Formula, Space group, Functional, Result, experiment
P1 Pt5 Sn1, "P4/mmm, No. 123", PBEsol + spin-orbit coupling, resistivity at 300 K (a) 43 μΩ cm; resistivity at 300 K (c) 32 μΩ cm, -
NiPt3, Cmmm, PBEsol, resistivity at 300 K (a) 7.1 μΩ cm; resistivity at 300 K (b) 8.1 μΩ cm; resistivity at 300 K (c) 6.5 μΩ cm, -
Al3 Ca2 Ir1, "P6₃/mmc, No. 194", r2SCAN, resistivity at 300 K (a) 41 μΩ cm; resistivity at 300 K (c) 42 μΩ cm, -
Mg1 Nb3 S6, "P6₃22, No. 182", r2SCAN, resistivity at 300 K (a) 63 μΩ cm; resistivity at 300 K (c) 170 μΩ cm, -
Au1 Ca1, "Cmcm, No. 63", PBEsol + spin-orbit coupling, resistivity at 300 K (a) 25 μΩ cm; resistivity at 300 K (b) 22 μΩ cm; resistivity at 300 K (c) 12 μΩ cm, -
As2 Pd2 Sr1, "I4/mmm, No. 139", r2SCAN, resistivity at 300 K (a) 42 μΩ cm; resistivity at 300 K (c) 19 μΩ cm, "resistivity = 20 μΩ cm (in the basal plane, 300 K, four-probe ac)"
Pt2 Sn1 Tm1, "P6₃/mmc, No. 194", r2SCAN, resistivity at 300 K (a) 13 μΩ cm; resistivity at 300 K (c) 38 μΩ cm, -
S1 V3, "I4̄2m, No. 121", r2SCAN, resistivity at 300 K (a) 240 μΩ cm; resistivity at 300 K (c) 130 μΩ cm, -